Calculated properties

- MnSe in I-4m2, No. 119, Al substitutional on Mn, sublattice concentration 1/16: r2SCAN+rVV10 (remark: doubtful: the moment doesn't fit the electron count, so bands are partly filled on this k-mesh) calculated maximum gap around the Fermi energy 2.083 eV, calculated HOMO-LUMO gap 0.000 eV [lab value: undoped MnSe (NaCl type, Fm-3m): band gap 2.5 eV]
- cuprite (Cu2O), Bi substitutional on Cu, sublattice concentration 1/16: r2SCANh (remark: doubtful: the moment doesn't fit the electron count, so bands are partly filled on this k-mesh) calculated maximum gap around the Fermi energy 0.228 eV, calculated HOMO-LUMO gap 0.000 eV, M_tot per cell 1.5 μB, maximum spin magnetic moment on a single atom 0.387 μB [lab value: undoped Cu2O (cuprite, Pn-3m): band gap 2.17 eV]
- TlNa2SbI6 in R3, No. 146: r²SCAN calculated maximum gap around the Fermi energy 2.121 eV, calculated HOMO-LUMO gap 2.121 eV
- HfBa2Se4 in P21/m, No. 11, Zr substitutional on Hf, sublattice concentration 1/4: DD-RSH-CAM calculated maximum gap around the Fermi energy 3.680 eV, calculated HOMO-LUMO gap 3.680 eV
- Cu2InAlSSe3 in P1, Br substituting for S, 1 in 4: GGA-PBEsol calculated maximum gap around the Fermi energy 0.251 eV, calculated HOMO-LUMO gap 0.000 eV
- ordered Ga0.625Al0.375P in Pm, No. 6: HSE calculated maximum gap around the Fermi energy 2.235 eV, calculated HOMO-LUMO gap 2.235 eV
- BiTaO4 in P-1, Y substituting for Ta (site 1 of 2), 1 in 4: DD-RSH-CAM calculated maximum gap around the Fermi energy 2.469 eV, calculated HOMO-LUMO gap 2.328 eV [lab value: undoped BiTaO4 (P-1): band gap 3.06 eV (powder, UV-vis diffuse reflectance)]
- SnS2 in R-3m, No. 166, Zr substitutional on Sn (site 1 of 2), sublattice concentration 1/12: HSE06+D3(BJ) calculated maximum gap around the Fermi energy 1.457 eV, calculated HOMO-LUMO gap 1.457 eV [lab value: undoped SnS2 (2H polytype, hexagonal layered, P-3m1): band gap 2.25 eV (single crystal, 300 K, FTIR optical absorption)]